First-principles data

Q: What does r²SCAN give for ScNiF5 (space group #63)?
A: The net moment is 0.0 μB per atom.

Task: estimate the PBE0+D3(BJ) result for TiYTa2O8 (space group #5).
Answer: net moment 0.1 μB per atom

Experiment gives EuMg2Sb2 (trigonal CaAl2Si2-type, P-3m1) at ambient pressure a saturation moment per atom of 1.4 μB (single crystal, in a saturating field, 1.8 K, isothermal magnetization up to 5.5 T).
Q: What does PBEsol+U give for EuMg2Sb2 (space group #164) (at a pressure of 6 GPa)?
A: The net moment is 1.4 μB per atom.

Task: estimate the r²SCAN result for B2 NiMn (space group Pm-3m) (on the lattice of NiTi).
Answer: net moment 2.4 μB per atom

Q: What does revPBE give for AuNi2Sn (space group #225) (keeping the PdNi2Sn lattice)?
A: The net moment is 0.0 μB per atom.

Task: estimate the PBE result for MnFe2Pt (space group #25).
Answer: net moment 2.3 μB per atom

Task: estimate the PBEsol result for manganese metagermanate (space group #161) (at a pressure of 7.5 GPa) (remark: not the ground state).
Answer: net moment 1.0 μB per atom

Q: What does PBE+U give for NaCoTi2O6 (space group #99)?
A: The net moment is 0.2 μB per atom.